{"formula": "monoclinic V2Pd8NiRu", "sg": "C2/m", "case": "+2.4% uniaxial strain along [010], other dimensions held", "xc": "r2SCAN+SOC", "density of states within about 0.4 eV of the Fermi level [states/eV per atom]": 1.092}
{"formula": "tetragonal InGa4P3As2", "sg": "I-4m2", "xc": "mBEEF", "theoretical smallest direct gap [eV]": 1.208}
{"formula": "rhombohedral PSeCl", "sg": "R3m", "xc": "MGGAC", "hole mass (harmonic mean over directions) [m_e]": 0.960}
{"formula": "trigonal Hg2SeTe", "sg": "P3m1", "case": "+2.25% uniaxial strain along [1-100]", "xc": "PET-OMAD-S (machine-learned potential)", "lowest optical phonon at the zone centre (negative if imaginary) [cm⁻¹]": 14.26}
{"formula": "PdSnF6", "sg": "R-3", "xc": "r2SCAN", "lattice constant c [Å]": 14.58, "density [g/cm³]": 4.812, "mean distance to the nearest neighbour [Å]": 2.003, "shortest distance from Pd to its first shell of neighbours [Å]": 2.148, "longest distance from Pd to its first shell of neighbours [Å]": 2.148, "experiment": "c = 14.64 Å (LiSbF6 type)"}
{"formula": "tetragonal LaOBr (lanthanum oxybromide)", "sg": "P4/nmm", "xc": "LDA", "theoretical band gap [eV]": 3.64, "experiment": "optical gap 5.35 eV (powder, diffuse reflectance edge)"}
{"formula": "α-magnesium sesquicarbide", "case": "-2.4% biaxial strain in the (001) plane", "xc": "DSH", "theoretical band gap [eV]": 3.27}
{"formula": "orthorhombic Mg2Hg2S3Te", "sg": "Cmmm", "xc": "PBEsol", "energy of formation [eV per atom]": -0.63}